First-principles data

monoclinic AlNbO₄; r2SCAN; electron band mass 1.50 m_0
SrPt₃In₃ [P6₃/m]; r2SCAN; resistivity–mean free path product along the worst axis 63.4 ×10⁻¹⁶ Ω m²
Ba₂MnMoO₆ [R3̄m]; r²SCAN+U; mean Bader basin volume V_Bader of Ba 22.7 Å^3; mean Bader basin volume V_Bader of Mn 9.2 Å^3; mean Bader basin volume V_Bader of Mo 8.2 Å^3; mean Bader basin volume V_Bader of O 13.3 Å^3
Ca₄AgAl₃ [Pmm2]; r2SCAN; G 20.2 GPa; elastic modulus (E) 50.9 GPa; ν 0.26; D_calc 2.62 g/cc; incompressibility K 32.0 GPa; A^U 2.1
Ba₂Mn₂S₅ [C2/m]; r2SCAN; elastic stiffness C11 65.6 GPa; elastic stiffness C12 37.1 GPa; elastic stiffness C13 30.4 GPa; elastic stiffness C22 88.6 GPa; elastic stiffness C23 30.6 GPa; elastic stiffness C33 86.7 GPa
YPd₂Sn [P2₁/m]; r2SCAN; CIELAB lightness 73; CIELAB a* (+ red, − green) 8; b* value 17; chroma C* 19
Zr5Ga2Bi2 [Cmce]; r2SCAN; ε2 at 3 eV excluding the intraband (Drude) term 12; ε2 at 5 eV excluding the intraband (Drude) term 12
LiNpSnCl₆ [P3̄1c]; r²SCAN+rVV10; formation enthalpy -1.92 eV/atom
BaMgAl [C2/m]; r2SCAN; average Bader charge of Ba 1.09 e; average Bader charge of Mg 0.36 e; average Bader charge of Al -1.45 e
Rb₂LiInAs₂ [Ibam]; r²SCAN+rVV10 shifted to the HSE06 gap; refractive index na at 589 nm 3.13; refractive index for 589 nm light polarised parallel to the b-axis 3.16; refractive index for 589 nm light polarised parallel to the c-axis 3.31
6H-SrIrO3 [C2/c]; r2SCAN; V/N 12.7 Å³ per atom
Fe5Ir [Cmmm]; r2SCAN; total magnetic moment per atom 2.45 μB per atom
Ti4Mn3Ru [Pmmm]; r2SCAN; nearest-neighbour bond length d(Ti–Mn) 2.59 Å; nearest-neighbour bond length d(Ti–Ru) 2.62 Å
FeNi₃ [I4/mmm]; r2SCAN; V/N 10.8 Å³ per atom [experimental value: FeNi3 (Pm-3m): volume 11.14 Å³/atom (diffraction)]
Ba₃SrAs₃ [P2₁3]; r²SCAN+rVV10; total magnetic moment per atom 0.03 μB per atom
WNiIr₂ [I4/mmm], Mössbauer signal from 193Ir nuclei; r2SCAN; Ir Mössbauer isomer shift with respect to iridium metal 0.81 mm/s
La2AsTe [R-3m]; r²SCAN+rVV10; resistivity–mean free path product along the worst axis 27.7 ×10⁻¹⁶ Ω m²
Ru4AlSi3 [I4/mmm]; r2SCAN; V/N 12.5 Å³ per atom
LaInMo₂O₈ [P3̄m1]; HSE06; calculated E_gap 4.06 eV
C21H15FO2S [P21]; r²SCAN+rVV10; me* at 15° from the (100) plane normal 8.6 m_0; electron effective mass along [010] 8.7 m_0; effective electron mass at 15° to the c direction 16 m_0
Sr₄ScRh₂O₉ [P321]; r2SCAN; density-of-states mass of conduction electrons 18 m_0; effective DOS Nc (T = 300 K) 2e+21 cm⁻³; energy of the next same-spin conduction band above the lowest conduction band 0.00 eV; hole density-of-states effective mass 15 m_0; valence band effective density of states Nv at 300 K 1.4e+21 cm⁻³; spacing between the uppermost valence band and the next one of like spin 0.00 eV
CaCrF₆ [R3̄]; r²SCAN+U; K/G 0.76; vl 3.35 km s⁻¹; transverse sound velocity 2.32 km s⁻¹; mean sound speed 2.52 km s⁻¹; Debye temperature (ΘD) 309 K; minimum lattice contribution to the thermal conductivity 0.75 W m⁻¹ K⁻¹
Sr₇Re₄O₁₉ [C2/m]; r2SCAN; effective hole mass parallel to b 1.8 m_0; effective mass of holes at 16° to the a-axis 5.8 m_0; hole effective mass at 16° from the normal to the ab plane 9.0 m_0
KTl2Pa3S8 [R3m]; r²SCAN+rVV10; D(EF) with spin-orbit interaction 0.35 per eV per atom